{"compound": "In2Sb2S3Te3", "space_group": "R-3m", "method": "r2SCAN+D3(BJ)", "remark": "without LO-TO splitting", "highest zone-center phonon frequency [cm-1]": 255}
{"compound": "InGa3N4", "space_group": "P-4m2", "system": "uniaxially strained by +1.5% along [100]", "method": "SCAN0", "theoretical smallest direct gap [eV]": 2.860, "lab value": "InGa3N4 (alloy, P63mc): band gap 2.55 eV (film, 105 nm, 295 K, optical transmission)"}
{"compound": "2H-tungsten disulphide", "space_group": "P6_3/mmc", "system": "[11-20], [0001] shear strain component = +1.12%", "method": "rev-vdW-DF2", "lowest optical phonon at the zone centre (negative if imaginary) [cm⁻¹]": 22.44}
{"compound": "Al3GaSb2Bi2", "space_group": "Fmm2", "method": "MS0", "hole mass (harmonic mean over directions) [m_e]": 0.079, "energy of mixing from Ga2SbBi and Al2SbBi in the P-4m2 structure [meV/atom]": 5.492}
{"compound": "Ti3Ru4Cu", "space_group": "Pmmm", "method": "DFT (PBEsol)", "volume [Å³/atom]": 13.7}
{"compound": "NaBaAs", "space_group": "P-6m2", "method": "DFT (r2SCAN)", "mean electron effective mass [m_e]": 0.11}
{"compound": "LaCaAuAg", "space_group": "F-43m", "method": "HISS", "density of states within about 0.2 eV of the Fermi level [states/eV per atom]": 0.694, "mean Fermi velocity [10⁵ m/s]": 5.416, "shear modulus (Hill average) [GPa]": 21.77, "Young's modulus (Hill average) [GPa]": 57.42, "elastic constant C11 [GPa]": 80.04, "elastic constant C12 [GPa]": 39.25}
{"compound": "CdHgTe2", "space_group": "R3m", "method": "DFT (r2SCAN)", "volume [Å³/atom]": 35.4}
{"compound": "LaPtAs", "space_group": "I41md", "system": "+3% biaxial strain in the (110) plane", "method": "hybrid DFT (HSE06)", "lowest optical phonon at the zone centre (negative if imaginary) [cm⁻¹]": 37.44}
{"compound": "half-Heusler YPdSb", "system": "ε_biax = -1.2% in the (001) plane", "method": "MS1", "theoretical band gap [eV]": 0.28}
{"compound": "CaNiOS", "space_group": "Cmc2_1", "method": "MACE-MPA-0 (machine-learned potential)", "elastic Debye temperature [K]": 409.9}
{"compound": "SrNiGe3", "space_group": "I4mm", "method": "PET-OMat-S (machine-learned potential)", "lowest optical phonon at the zone centre (negative if imaginary) [cm⁻¹]": 98.28}
{"compound": "Cu3AsSe4", "space_group": "P-43m", "method": "PET-OMat-S (machine-learned potential)", "bulk modulus [GPa]": 64}
{"compound": "TiSnS4", "space_group": "I-4", "method": "DFT (r2SCAN)", "remark": "without LO-TO splitting", "highest zone-center phonon frequency [cm-1]": 418}
{"compound": "TiWGe", "space_group": "P-62m", "method": "DFT (PBEsol)", "formation energy [eV/atom]": -0.31}
{"compound": "Al8P5Sb3", "space_group": "Pm", "system": "(010) in-plane biaxial strain of +2.25%, no out-of-plane cell relaxation", "method": "DFT (PBEsol)", "remark": "without LO-TO splitting", "highest zone-center phonon frequency [cm-1]": 417}
{"compound": "Ni5PdSn2", "space_group": "I4/mmm", "method": "SOGGA11", "density of states within about 0.4 eV of the Fermi level [states/eV per atom]": 1.034, "energy of mixing from Pd3Sn and Ni3Sn in the Pm-3m structure [meV/atom]": 9.738}
{"compound": "ZrTi3N4", "space_group": "I4/mmm", "method": "DFT (r2SCAN)", "volume [Å³/atom]": 10.2}
{"compound": "CsAuCaTe2", "space_group": "Cmme", "method": "DFT (r2SCAN)", "mean electron effective mass [m_e]": 0.62}
{"compound": "GaAlS2Se", "space_group": "Cm", "method": "DFT (LDA)", "volume [Å³/atom]": 21.6}
{"compound": "InAl4Sb3As2", "space_group": "I-4m2", "method": "DFT (PBEsol)", "mean electron effective mass [m_e]": 0.10}
{"compound": "BeMgCd2Te4", "space_group": "P-42m", "system": "ε_biax = -0.8% in the (001) plane", "method": "DFT (PBEsol)", "static dielectric constant": 10.2}
{"compound": "Hf2NbCN", "space_group": "R3m", "method": "DFT (r2SCAN)", "density of states within about 0.2 eV of the Fermi level [states/eV per atom]": 0.220, "Drude plasma energy (mean over directions) [eV]": 2.797, "Drude plasma energy (in the basal plane) [eV]": 2.570, "Drude plasma energy (along c) [eV]": 3.202, "resistivity times mean free path, ρλ (mean over directions) [10⁻¹⁶ Ω m²]": 29.15, "resistivity times mean free path, ρλ (in the basal plane) [10⁻¹⁶ Ω m²]": 33.44}
{"compound": "MnCr2Se4", "space_group": "P-1", "system": "ε_biax = -3% in the (001) plane", "method": "PBEsol+DMFT", "largest lasting moment of a d shell in the paramagnet [μB]": 4.521, "largest instantaneous moment of a d shell [μB]": 4.579}